{"compound": "tetragonal Ag₄SiO₄", "space_group": "P4₂/n", "system": "indium dopant on a silicon site, 1-in-4 replacement", "method": "HSE06", "computed width of the largest electronic gap close to EF [eV]": 1.693, "computed gap between the highest occupied and lowest unoccupied levels [eV]": 0.000}
{"compound": "Zr4C2SbS", "space_group": "P-6m2", "system": "(11-20) surface, 6.8 Å film", "method": "r2SCAN", "average DOS within approximately ±0.2 eV of the Fermi level [states/eV per atom]": 0.516}
{"compound": "cubic ScAgCuIn", "space_group": "F4̄3m", "method": "PET-MAD-S 1.6 (machine-learned potential)", "lowest ω_opt(Γ) (< 0 if imaginary) [1/cm]": 100.7}
{"compound": "wolframite-type NiMoO₄", "system": "zirconium dopant on a nickel site, 1-in-4 replacement", "method": "r2SCAN+rVV10", "remark": "not the ground state", "substitution energy [eV]": -5.4}
{"compound": "monoclinic WMoSSe₃", "space_group": "Pm", "method": "r2SCAN+D3(BJ)", "ΔHf [eV per atom]": -0.8}
{"compound": "triclinic AlPS₃Se", "space_group": "P1", "system": "cobalt dopant on an aluminum site, 1-in-6 replacement", "method": "PET-OMat-S (machine-learned potential)", "substitution energy [eV]": 2.6}
{"compound": "tetragonal FePt₃", "space_group": "P4/mmm", "system": "gold dopant on an iron site, 1-in-8 replacement", "method": "SevenNet-l3i5 (machine-learned potential)", "substitution energy [eV]": 2.4}
{"compound": "BaPd2SnSb", "space_group": "P4/nmm", "system": "(100) surface, 4.7 Å film", "method": "HSE06", "computed bandgap [eV]": 0.0}
{"compound": "monoclinic Cu₄Pd₃In₃Sn₂", "space_group": "Cm", "method": "r2SCAN", "average volume per atom [A^3/atom]": 19}
{"compound": "HfPd₂Au₆", "system": "(100)-oriented film, about 12 Å thick, orientation given in the ordered crystal's axes, with silver in place of the outermost gold", "method": "HSEsol", "average DOS within approximately ±0.2 eV of the Fermi level [states/eV per atom]": 0.339}
{"compound": "hexagonal WMo₂Se₂Te₄", "space_group": "P6̄m2", "system": "neutral molybdenum vacancy, 36-atom simulation cell, with respect to the elemental phases", "method": "MACE-MPA-0 (machine-learned potential)", "remark": "doubtful: it includes the strain energy of another functional's geometry", "defect formation energy [eV]": 2.4}
{"compound": "tetragonal In₄Sn(001) surface", "space_group": "P4/nbm", "system": "thickness t = 13.1 Å", "method": "r2SCAN", "average DOS within approximately ±0.2 eV of the Fermi level [states/eV per atom]": 0.477}
{"compound": "monoclinic Sn₄PtS₉Se", "space_group": "Cm", "system": "freestanding sheet, 1L", "method": "r2SCAN+D3(BJ)+SOC", "remark": "doubtful", "CBM depth below vacuum [eV]": 4.9}
{"compound": "monoclinic TaVIr₂Ge₂", "space_group": "Pm", "system": "neutral iridium-on-tantalum antisite defect (site 2 of 4), 48-atom supercell", "method": "DD-RSH-CAM", "computed width of the largest electronic gap close to EF [eV]": 0.805, "computed gap between the highest occupied and lowest unoccupied levels [eV]": 0.805}
{"compound": "rhombohedral ScGeBiTe₄", "space_group": "R3m", "system": "freestanding sheet, 1L", "method": "optB88-vdW", "remark": "doubtful", "CBM depth below vacuum [eV]": 5.0}
{"compound": "rhombohedral BaSrSbI(112̄0) surface", "space_group": "R3m", "system": "thickness t = 4.9 Å", "method": "LDA", "γ_surf [J/m^2]": 0.6}
{"compound": "Ag5SbS4", "space_group": "Cmc21", "system": "Cd substituting for Sb, 1 in 4", "method": "r2SCAN+SOC", "remark": "doubtful: it includes the strain energy of another functional's geometry", "substitution energy [eV]": 0.5}
{"compound": "monoclinic PdF₅", "space_group": "C2/c", "system": "neutral fluorine vacancy (site 3 of 3), Pd-rich limit, 36-atom supercell", "method": "r2SCAN+D3(BJ)", "defect formation energy [eV]": -0.2}
{"compound": "SrSO3", "space_group": "P21/m", "system": "(010) surface, 10.5 Å film", "method": "PBEsol", "E_vac − E_VBM [eV]": 5.9}
{"compound": "AgHgSI", "space_group": "Pmma", "method": "HSE06", "unit-cell parameter a [Å]": 10.43, "cell length b [Å]": 4.668, "c-axis length [Å]": 10.02, "mass per unit volume [g/cm³]": 6.365, "average distance from each atom to its closest neighbor [Å]": 2.585, "average distance between I and its 2 nearest neighbours [Å]": 2.973, "measured": "a = 10.159, b = 4.647, c = 9.849 Å (on the paper's own axes); AgHgSI (high-temperature orthorhombic): density 6.67 g/cm³ (directly measured density)"}
{"compound": "tetragonal Ca₂RhIn₈", "space_group": "P4/mmm", "system": "neutral indium vacancy (site 2 of 3), 33-atom simulation cell, with respect to the elemental phases", "method": "LDA", "remark": "doubtful: it includes the strain energy of another functional's geometry", "defect formation energy [eV]": 1.2}
{"compound": "Ca2MgCu4Si3", "space_group": "P-4m2", "system": "Bi substituting for Si (4-fold site), 1 in 12", "method": "LDA", "remark": "doubtful: it includes the strain energy of another functional's geometry", "substitution energy [eV]": 0.3}
{"compound": "monoclinic Fe₅Ga", "space_group": "C2/m", "method": "HSE06", "magnetization M [μ_B/atom]": 2.3}
{"compound": "orthorhombic CuBiSF₂", "space_group": "Cmcm", "method": "r2SCAN", "unit-cell parameter a [Å]": 3.863, "cell length b [Å]": 12.63, "c-axis length [Å]": 7.251}